Q: What does DFT (r2SCAN) give for the (010) surface of VRuO3 (P-1) (12.7 Å film) (remark: doubtful)?
A: The magnetization M is 0.20 μ_B/atom.

Q: What does PBEsol+SOC give for TiMn2Al (Fm-3m) (remark: doubtful)?
A: The magnetization M is 0.74 μ_B/atom.

Task: estimate the DFT-PBEsol result for rhombohedral TbTlSe2 (R-3m).
Answer: magnetization M 1.50 μ_B/atom

Q: What does DFT (r2SCAN) give for triclinic V2Se3 (P-1) (remark: not the ground state)?
A: The magnetization M is 0.80 μ_B/atom.

Q: What does DFT (LDA) give for the (100) surface of Mn2Pd3Au6 (C2/m) (8.6 Å film)?
A: The magnetization M is 0.81 μ_B/atom.

Task: estimate the vdW-DF-cx result for a (1 0 0) slab of rutile chromium dioxide (11.0 Å thick).
Answer: magnetization M 0.67 μ_B/atom

Task: estimate the DFT (r2SCAN) result for tetragonal UAsS (P4/nmm).
Answer: magnetization M 0.86 μ_B/atom
Measurements on UAsS (P4/nmm) find a saturation moment per atom of 0.39 μB (4.2 K, spontaneous moment from easy-axis magnetisation).

Q: What does DFT (LDA) give for tetragonal Mn2GeSe4 (I-42m) (remark: not the ground state)?
A: The magnetization M is 1.41 μ_B/atom.

Task: estimate the hybrid DFT (HSE06) result for the (101) surface of rutile VO2 (P42/mnm) (7.2 Å film).
Answer: magnetization M 0.33 μ_B/atom

Task: estimate the hybrid DFT (HSE06) result for MnRh6Al5 (Cmmm).
Answer: magnetization M 0.40 μ_B/atom

Task: estimate the DFT (r2SCAN) result for a (11-20) slab of rhombohedral Co5NiCu (R3m) (3.7 Å thick).
Answer: magnetization M 1.50 μ_B/atom

Task: estimate the r2SCAN+rVV10 result for the (11-20) surface of NiAgCu5 (R3m) (6.5 Å film).
Answer: magnetization M 0.09 μ_B/atom

Task: estimate the hybrid DFT (HSE06) result for a (0 1 0) slab of monoclinic MnAlB (C2/m) (4.4 Å thick).
Answer: magnetization M 0.89 μ_B/atom

Task: estimate the hybrid DFT (HSE06) result for a (010) slab of WIrCo2 (approximately 9 Å in thickness, {10-10}-oriented in the parent hexagonal frame, rhodium in place of the outermost iridium) (remark: doubtful).
Answer: magnetization M 0.79 μ_B/atom

Q: What does HISS give for a (1 0 0) slab of tetragonal SrCuMnGe2 (I-4m2) (6.3 Å thick)?
A: The magnetization M is 0.76 μ_B/atom.

Q: What does DFT (r2SCAN) give for the (110) surface of CrMn2Ni (P4/mmm) (4.1 Å film) (remark: doubtful)?
A: The magnetization M is 1.09 μ_B/atom.